{"formula": "SrAs(100) slab", "sg": "Immm", "case": "11.4 Å film", "xc": "DFT-HSE06", "computed min. direct gap [eV]": 0.835}
{"formula": "Ga6SbAs5(10-10) slab", "sg": "P31m", "case": "12.1 Å film", "xc": "HSE06@PBE", "computed min. direct gap [eV]": 1.634}
{"formula": "MgSnN2", "sg": "Pna21", "measured": "MgSnN2 (alloy, Fm-3m): band gap 2.3 eV", "xc": "DFT-HSE06", "computed min. direct gap [eV]": 2.316}
{"formula": "Na4InBr5(100) slab", "sg": "I4/m", "case": "14.4 Å film", "xc": "sX-LDA", "computed min. direct gap [eV]": 2.730}
{"formula": "Ag2B2SSe3(100) slab", "sg": "C2", "case": "9.0 Å film", "xc": "vdW-DF-cx", "computed min. direct gap [eV]": 1.729}
{"formula": "CdHg3S2Te2", "sg": "R3m", "case": "(11-20) surface, 4.4 Å film", "xc": "DFT-r2SCAN", "computed min. direct gap [eV]": 1.653}
{"formula": "Ra2GeO4(001) slab", "sg": "I4/mmm", "case": "20.0 Å film", "xc": "HSE12s", "computed min. direct gap [eV]": 3.251}
{"formula": "double perovskite LiLa2SbO6(010) slab", "case": "11.5 Å film", "xc": "DFT-HSE06", "computed min. direct gap [eV]": 4.103}
{"formula": "Mg2SnSiP4", "sg": "I-4", "xc": "N12-SX", "computed min. direct gap [eV]": 2.507}
{"formula": "HgAsP", "sg": "R3m", "xc": "DFT-HSE06", "computed min. direct gap [eV]": 1.514}
{"formula": "RbBaBr3(100) slab", "sg": "Pmmn", "case": "4.9 Å film", "xc": "DFT-r2SCAN", "computed min. direct gap [eV]": 4.718}
{"formula": "Pb4GeTe5", "sg": "R-3m", "xc": "DFT-HSE06", "computed min. direct gap [eV]": 1.027}